First-principles data

BaCdS2 (Pnma, No. 62) by HISS -> HISS-predicted energy gap 3.26 eV, calculated Eg^dir − Eg (HISS) 0.00 eV
Pr2C2Te (C2/c) by HISS (remark: 4f levels left out) -> HISS-predicted energy gap 0.00 eV
Li2CdSiO4 (Pnma, No. 62) by HISS -> HISS-predicted energy gap 5.55 eV, calculated Eg^dir − Eg (HISS) 0.19 eV
Al4SiC4 (Pnma, No. 62) by HISS -> HISS-predicted energy gap 2.48 eV, calculated Eg^dir − Eg (HISS) 0.03 eV [measured: Al4SiC4 (hexagonal wurtzite-type Al4SiC4, P63mc): band gap 2.5 eV (phase modulated spectroscopic ellipsometry)]
MgCdSe2 (Pna2_1, No. 33) by HISS -> HISS-predicted energy gap 3.06 eV, calculated Eg^dir − Eg (HISS) 0.00 eV
LiNbO3-type zinc metagermanate (R3c, No. 161) by HISS -> HISS-predicted energy gap 4.72 eV, calculated Eg^dir − Eg (HISS) 0.00 eV
CuHg2GaTe4 (I-42m) by HISS -> HISS-predicted energy gap 0.90 eV, calculated Eg^dir − Eg (HISS) 0.00 eV